Simulation summary

La6SbAs3Se2 (space group C2/m) by r2SCAN+rVV10 -> cell volume per atom 29.9 Å³/atom
orthorhombic BaGa4In2 (space group Immm, No. 71) by DFT-r2SCAN -> cell volume per atom 24.3 Å³/atom
cubic K2SnBr6 (space group Fm-3m) by r2SCAN+rVV10 -> cell volume per atom 32.1 Å³/atom
hexagonal InSn3Zr5 (space group P6_3/mcm, No. 193) by DFT-r2SCAN -> cell volume per atom 22.2 Å³/atom
K5AuO2Te (space group P4/mmm) by r2SCAN+rVV10 -> cell volume per atom 29.1 Å³/atom
MnZn2Ga (space group P4/mmm) by DFT-r2SCAN -> cell volume per atom 14.0 Å³/atom
monoclinic FHKO3P (space group P2_1, No. 4) by DFT-r2SCAN -> cell volume per atom 13.8 Å³/atom [expt.: volume = 14.00 Å³/atom (diffraction)]
orthorhombic NiPd4Pt2 (space group Cmmm, No. 65) by DFT-r2SCAN -> cell volume per atom 14.7 Å³/atom
Y2Rh3PtIn2 (space group P3m1) by DFT-r2SCAN -> cell volume per atom 19.5 Å³/atom
hexagonal GeN2SnY4 (space group P-6m2, No. 187) by DFT-r2SCAN -> cell volume per atom 20.0 Å³/atom
rhombohedral Ca3LaPd8 (space group R3m, No. 160) by DFT-r2SCAN -> cell volume per atom 19.1 Å³/atom
La3Mg3PtIn2 (space group P-62m) by DFT-r2SCAN -> cell volume per atom 27.1 Å³/atom